Computed values

r2SCAN+U predicts that NiCoAlO4 [P2/c] has a largest atomic magnetic moment of 1.68 μB, a μ0M of 0.00 T and a ferromagnetic stabilization energy relative to the lowest competing magnetic order of -5 meV per magnetic atom. r2SCAN+U gives CuCrF6 [P21/c] a largest atomic magnetic moment of 2.17 μB and a μ0M of 0.13 T. r2SCAN+U predicts that spinel LiV2O4 has a largest atomic magnetic moment of 1.20 μB, a μ0M of 0.50 T, a magnitude of the spin polarisation of the Fermi-level density of states of 100 % and a ferromagnetic stabilization energy relative to the lowest competing magnetic order of 10 meV per magnetic atom. r2SCANh predicts that LiAgFeF6 [P4_2nm] has a largest atomic magnetic moment of 4.04 μB, a μ0M of 0.43 T and a ferromagnetic stabilization energy relative to the lowest competing magnetic order of 7 meV per magnetic atom. r2SCAN+U+rVV10 gives MoCl3 [Pm-3m] a largest atomic magnetic moment of 2.11 μB, a μ0M of 0.00 T and a ferromagnetic stabilization energy relative to the lowest competing magnetic order of -128 meV per magnetic atom. r2SCAN predicts that Co2Mn3O8 [R3m] has a largest atomic magnetic moment of 2.39 μB, a μ0M of 0.44 T, a magnitude of the spin polarisation of the Fermi-level density of states of 98 % and a ferromagnetic stabilization energy relative to the lowest competing magnetic order of -46 meV per magnetic atom. r2SCAN predicts that Gd3BiO3 [C2/m] has a largest atomic magnetic moment of 6.86 μB and a μ0M of 0.00 T. r2SCAN+rVV10 gives TcBr3 [P6_3/mcm] a largest atomic magnetic moment of 1.46 μB and a μ0M of 0.00 T. r2SCAN+U+rVV10 gives Cr(OH)F2·H2O [Cc] a largest atomic magnetic moment of 2.41 μB, a μ0M of 0.00 T and a ferromagnetic stabilization energy relative to the lowest competing magnetic order of -19.3 meV per magnetic atom. r2SCAN gives TaVN3 [Cmcm] (remark: the magnetic order is undecided) a largest atomic magnetic moment of 0.48 μB, a μ0M of 0.00 T, a magnitude of the spin polarisation of the Fermi-level density of states of 0.0 % and a ferromagnetic stabilization energy relative to the lowest competing magnetic order of -4 meV per magnetic atom. As measured, KFeS2 (C2/c) has an ordered moment of 2.43 μB (powder, for Fe, neutron diffraction). PBE gives KFeS2 [C2/c] a largest atomic magnetic moment of 3.51 μB and a μ0M of 0.52 T. r2SCAN+U gives Sr3Co3Te2O12 [R3] a largest atomic magnetic moment of 2.66 μB, a μ0M of 0.00 T and a ferromagnetic stabilization energy relative to the lowest competing magnetic order of -9 meV per magnetic atom. r2SCAN gives CoTcO4 [I4_1md] a largest atomic magnetic moment of 1.05 μB, a μ0M of 0.00 T, a magnitude of the spin polarisation of the Fermi-level density of states of 0.0 % and a ferromagnetic stabilization energy relative to the lowest competing magnetic order of -8.6 meV per magnetic atom. r2SCAN+U predicts that Tl3CrO4 [Imm2] has a largest atomic magnetic moment of 0.79 μB, a μ0M of 0.08 T, a magnitude of the spin polarisation of the Fermi-level density of states of 100 % and a ferromagnetic stabilization energy relative to the lowest competing magnetic order of 1 meV per magnetic atom. r2SCAN gives V2Mn [I4/mmm] (remark: the magnetic order is undecided) a largest atomic magnetic moment of 1.15 μB, a μ0M of 0.00 T, a magnitude of the spin polarisation of the Fermi-level density of states of 0.0 % and a ferromagnetic stabilization energy relative to the lowest competing magnetic order of -2 meV per magnetic atom. r2SCAN gives Ba4Sr3Co2O10 [Immm] a largest atomic magnetic moment of 2.64 μB, a μ0M of 0.00 T and a ferromagnetic stabilization energy relative to the lowest competing magnetic order of -141 meV per magnetic atom.